Simulation summary

* C<sub>6</sub>MoSi<sub>2</sub>Ti<sub>3</sub> [C2], biaxially strained by +2% in the (001) plane: r2SCAN meta-GGA lattice constant a 10.45 Å, lattice constant b 4.668 Å, lattice constant c 6.447 Å, density 4.125 g/cm³, mean distance to the nearest neighbour 1.953 Å, shortest distance from Mo to its first shell of neighbours 1.999 Å
* AgCo [P-3m1]: LAK net moment 0.97 μB per atom
* ScInAl4N6 [Cm], +1.5% biaxial strain in the (010) plane, other dimensions held: PET-MAD-S 1.6 (machine-learned potential) energy relative to the unstrained cell 6.528 meV/atom, mean in-plane stress, positive in tension 5.835 GPa
* Zr2VN3 [P-3m1]: MS2 (remark: doubtful: it includes the strain energy of another functional's geometry) energy of formation -1.55 eV per atom
* Al<sub>2</sub>AsP [R3m], biaxially strained by +3% in the (0001) plane: DFT (PBEsol) volume 22.6 Å³ per atom
* BN, sheet: revPBE+D3 mean electron mass 0.89 electron masses
* CrGeMnP [P3m1]: DFT (PBE) (remark: not the ground state) density of states within about 0.2 eV of the Fermi level 0.801 states/eV per atom, mean Fermi velocity 1.875 10⁵ m/s, spin polarisation near the Fermi level -3.20 %, largest spin moment on one atom 1.922 μB
* Ag [Fm-3m]: DFT-LDA bulk modulus 136 GPa [lab value: bulk modulus 100 GPa (approximate value)]
* L12 FeNi<sub>3</sub> [Pm-3m], biaxially strained by -1% in the (001) plane: DFT (PBEsol) density 9.168 g/cm³, mean distance to the nearest neighbour 2.441 Å, shortest distance from Ni to its first shell of neighbours 2.441 Å, longest distance from Ni to its first shell of neighbours 2.467 Å, strain normal to the (001) plane 1.119 %
* BrClLi<sub>6</sub>O<sub>2</sub> [P4/mmm], biaxially strained by +1% in the (001) plane: DFT-LDA (remark: without LO-TO splitting) top optical phonon 615 cm⁻¹
* GePbTe<sub>2</sub>Tl<sub>2</sub>, 2D slab: DFT (PBEsol) (remark: doubtful) work function 5.22 eV
* Sc [R-3m], biaxially strained by -1% in the (0001) plane: PET-MAD-S 1.6 (machine-learned potential) volume 24.9 Å³ per atom [lab value: unstrained Sc (P63/mmc): volume 24.97 Å³/atom (diffraction)]
* Ga<sub>2</sub>NP [P3m1]: DFT (PBEsol) lattice constant a 3.503 Å, lattice constant c 5.841 Å, density 4.935 g/cm³, mean distance to the nearest neighbour 2.064 Å
* FeMnNi<sub>3</sub>Pd<sub>3</sub> [P4mm], -1.5% equibiaxial strain in (001), other strain components zero: r²SCAN+rVV10 net moment 1.26 μB per atom
* Br<sub>2</sub>I<sub>2</sub>InLi [P2/m], biaxially strained by -1% in the (100) plane: PET-OMAD-S+D3(BJ) (machine-learned potential) volume 27.9 Å³ per atom
* KCdCl3 [Pm-3m]: GW (G0W0 from LDA) calculated smallest direct gap 4.633 eV
* wurtzite GaN [P63mc], +1% uniaxial strain along [11-20]: Tersoff (force field) volume 11.4 Å³ per atom [lab value: unstrained GaN (P63mc): volume 11.52 Å³/atom (diffraction)]
* AsCoCuZr [I4<sub>1</sub>/amd]: DFT (PBE) lattice constant a 3.769 Å, lattice constant c 33.68 Å
* Ag<sub>4</sub>Ga<sub>4</sub>SSe<sub>7</sub> [Pm]: PBEsol+D3(BJ) calculated band gap 0.00 eV
* SnGeO4 [Pmn21], +1% uniaxial strain along [100]: PBE0@PBE calculated smallest direct gap 3.440 eV
* Co<sub>6</sub>FePt [P4/mmm]: DFT (PBEsol) density of states within about 0.2 eV of the Fermi level 1.159 states/eV per atom, spin polarisation near the Fermi level -63.26 %, largest spin moment on one atom 2.544 μB
* Ga<sub>2</sub>In<sub>2</sub>SSe<sub>3</sub> [P3m1], uniaxially strained by -2% along [11-20]: PBEsol+D3 volume 25.5 Å³ per atom
* Hf<sub>2</sub>O<sub>8</sub>TiV [C2/m], biaxially strained by -0.8% in the (001) plane: DFT (PBEsol) lattice constant a 9.259 Å, lattice constant b 6.122 Å, lattice constant c 4.713 Å, density 7.259 g/cm³, mean distance to the nearest neighbour 1.957 Å, shortest distance from O to its first shell of neighbours 1.908 Å
* Fe<sub>3</sub>MnN [Pm-3m], uniaxially strained by -1% along [110]: DFT (PBEsol) net moment 1.91 μB per atom
* Ti3CN2 [C2/m], -1% biaxial strain in the (001) plane: DFT (PBEsol) volume 9.4 Å³ per atom
* Ba<sub>2</sub>GeO<sub>6</sub>Pb [P4/mmm]: r2SCAN meta-GGA energy of formation -2.15 eV per atom
* Ga<sub>4</sub>InP<sub>5</sub> [I-4m2]: revPBE+D3(BJ) volume 20.9 Å³ per atom
* As<sub>3</sub>Ga<sub>4</sub>P [P3m1], P = 3 GPa: GFN1-xTB (tight binding) volume 22.5 Å³ per atom
* Al<sub>5</sub>Ta [R-3c]: DFT (PBE) volume 16.3 Å³ per atom
* Pb<sub>4</sub>S<sub>2</sub>SeTe [Pm]: MS2 (remark: doubtful) mean electron mass 0.94 electron masses
* Cd<sub>4</sub>HgS<sub>5</sub> [Imm2]: DFT-LDA volume 23.8 Å³ per atom
* Eu2SSe [R-3m]: DFT (PBE) (remark: doubtful) density of states within about 0.2 eV of the Fermi level 0.694 states/eV per atom, spin polarisation near the Fermi level 84.11 %